First-principles data

Measurements on LiTaO3 (R3c) find a volume of 10.57 Å³/atom (293 K, diffraction). At the DFT (r2SCAN) level, LiTaO3 (Pm-3m) shows a cell volume per atom of 12.1 Å3/atom.